Calculated properties

Formula  Symmetry  Method  Result  experiment
Rh3Pt  I4/mmm  SCAN  N(E) within ~0.2 eV of E_F 1.329 states/eV per atom; mean carrier speed at the Fermi energy 4.651 10⁵ m/s  -
indium(II) sulfide  Pnnm  HSE06  theoretical direct band gap 2.545 eV  smallest direct gap = 2.44 eV (single crystal, 300 K, optical measurements)